DFT results

In experiments on SiI4 (Pa-3), the formation enthalpy is -45.3 kcal/mol, or -0.393 eV/atom (298 K). GGA-PBE predicts that SiI4 (silicon(IV) iodide) (Pa-3, cubic) has a formation energy of -0.38 eV per atom. Experiment gives CoCr2O4 (Fd-3m) a volume of 10.34 Å³/atom (diffraction). r2SCANh gives spinel cobalt(II) chromite a volume of 10.3 Å³ per atom.